| Compound | Space group | System | Theory | Remark | Result | observed |
|---|---|---|---|---|---|---|
| Fe5Rh4Ni | P4/m | - | AM05 | - | density of states within about 0.2 eV of the Fermi level 1.188 states/eV per atom; spin polarisation near the Fermi level -80.01 %; largest spin moment on one atom 3.161 μB | - |
| Au2ZnSnTe4 | I-42m | applied [110]–[001] shear of +3.38% | r2SCAN meta-GGA | doubtful: it includes the strain energy of another functional's geometry | energy relative to the unstrained cell 2.692 meV/atom | - |
| YTaO4 | Cmmm | - | WC | - | formation energy -3.20 eV/atom | YTaO4 (M' monoclinic, P2/c): formation enthalpy = -2067 kJ/mol (powder, 298 K, oxide melt solution calorimetry with literature oxide enthalpies) |
| InI | Cmcm | - | GLLB-SC | - | computed band gap 2.10 eV | - |
| cubic barium ruthenate | - | - | r2SCAN meta-GGA | - | spin polarisation near the Fermi level -54.39 % | - |
| Ni2NH | P-4m2 | at 16 GPa | DFT (PBEsol) | - | lattice constant a 2.547 Å; lattice constant c 4.620 Å; density 7.333 g/cm³; mean distance to the nearest neighbour 1.682 Å; shortest distance from Ni to its first shell of neighbours 1.643 Å; longest distance from Ni to its first shell of neighbours 1.800 Å | - |
| CdCuAl2 | P-3m1 | - | DFT (PBEsol) | without LO-TO splitting | highest zone-center phonon 285 cm-1 | - |
| Ta2Nb2VN5 | Imm2 | at p = 4 GPa | PET-OMAD-S (machine-learned potential) | - | volume 10.0 Å³/atom | - |
| ScInN2 | P4/mmm | -1.5% [001] uniaxial strain | optB88-vdW | - | energy relative to the unstrained cell 1.962 meV/atom; uniaxial stress, positive in tension -3.480 GPa | - |
| bismoclite (bismuthyl chloride) | - | at p = 2 GPa | PBE+D3(BJ) | - | lattice constant a 3.890 Å; lattice constant c 7.159 Å; density 7.985 g/cm³; mean distance to the nearest neighbour 2.562 Å; shortest distance from O to its first shell of neighbours 2.322 Å; longest distance from O to its first shell of neighbours 2.322 Å | BiOCl (P4/nmm) at ambient pressure: density = 7.7 g/cm³ (298 K); BiOCl (tetragonal, P4/nmm) at ambient pressure: a = 3.883, c = 7.347 Å |
| BaFe2P2Br2 | C2/m | - | PBEsol+U | doubtful | density of states within about 0.2 eV of the Fermi level 0.431 states/eV per atom; spin polarisation near the Fermi level 27.46 % | - |
| CoAl4 | I4/mmm | - | EAM (force field) | - | volume 15.5 Å³/atom | - |
| RuCu2 | Fm-3m | - | DFT (PBE) | - | volume 15.8 Å³/atom | - |
| NaKNiF4 | I4mm | - | PET-OMat-S (machine-learned potential) | - | volume 14.5 Å³/atom | - |
| rock-salt barium selenide | - | - | DFT (PBE) | - | volume 37.2 Å³/atom | volume = 35.94 Å³/atom (diffraction) |
| Zr3SiO8 | Amm2 | - | DFT (PBEsol) | - | electron effective mass 1.21 m_e | - |
| LaFeSi | P4/nmm | -1% uniaxial strain along [110] | DFT (PBE) | - | density of states within about 0.2 eV of the Fermi level 0.963 states/eV per atom; energy relative to the unstrained cell 1.151 meV/atom; uniaxial stress, positive in tension -1.695 GPa | - |
| tetragonal potassium hexabromostannate | - | +1% [100] uniaxial strain | HSE06@PBE | - | computed band gap 2.56 eV | - |
| ThCr2Si2-type LaCo2P2 | I4/mmm | spins alternating (100) planes | r2SCAN meta-GGA | - | magnetic moment 0.00 μB/atom | LaCo2P2 (tetragonal, I4/mmm): saturation moment per atom = 0.156 μB (magnetic measurement) |
| Sc4InAlN6 | C2/m | +1% [001] uniaxial strain | DFT (PBE) | - | computed smallest direct gap 1.129 eV | - |
| TiSi3C4 | P3m1 | - | DFT (PBE) | - | bulk modulus 195 GPa | - |
| Y3Cr2Si3 | Cmcm | - | DFT (PBE) | - | largest spin moment on one atom 2.390 μB | - |
| In2SeS | - | sheet | DFT (PBEsol) | doubtful | electron affinity 4.52 eV | - |
| manganese tetraphosphide | I4/mmm | starting from the Immm structure | PET-OMat-S (machine-learned potential) | not the ground state | volume 15.0 Å³/atom | MnP4 (P-1): volume = 14.61 Å³/atom (diffraction) |